Fe10MnCo (P-1) by HISS => largest spin moment on one atom 3.936 μB
Ba2CrNbO6 (Fm-3m), -1.6% uniaxial strain along [111] by GGA-PBEsol (remark: not the ground state) => largest spin moment on one atom 2.619 μB, magnetocrystalline anisotropy (positive for an easy axis) 0.003 meV/atom, magnetocrystalline anisotropy per volume (positive for an easy axis) 0.041 MJ/m³, orbital moment of the most magnetic element -0.037 μB, energy relative to the unstrained cell 2.922 meV/atom, uniaxial stress, positive in tension -4.399 GPa
tetragonal copper nitroprusside (FeCuC5N6O), +0.8% (110) biaxial strain by MS1 => largest spin moment on one atom 0.746 μB
MnO (P63mc) by HSE => largest spin moment on one atom 4.552 μB; vs experimental value: MnO (Fm-3m): ordered moment 4.892 μB (for Mn, bulk)
U4Te3O4 (I4/mmm), +4.5% [001] uniaxial strain by PBEsol+SOC => largest spin moment on one atom 2.073 μB, largest orbital moment on one atom, in size 1.751 μB
K2NiPbO4 (P2/m), FM state by GGA-PBEsol => largest spin moment on one atom 1.547 μB
MnTiCl6 (R-3) by optB86b-vdW+SOC => largest spin moment on one atom 4.353 μB, largest orbital moment on one atom, in size 0.004 μB
MnRhCl6 (C2), ↑↑ spin arrangement by LDA+U => largest spin moment on one atom 3.918 μB
NpBi (Fm-3m) by HSE => largest spin moment on one atom 3.725 μB; vs experimental value: ordered moment 2.42 μB (for Np)
CuGeF4 (C2/c), at 9 GPa by mBJ => largest spin moment on one atom 0.857 μB
C12H12Br2Cl2CuN2 (P-1), +3% (001) biaxial strain by BEEF-vdW => largest spin moment on one atom 0.458 μB
alpha-NaFeO2 (R-3m) by r²SCAN (remark: not the ground state) => largest spin moment on one atom 4.119 μB; vs experimental value: NaFeO2 (β, Pna21): ordered moment 4.2 μB (for Fe, 290 K)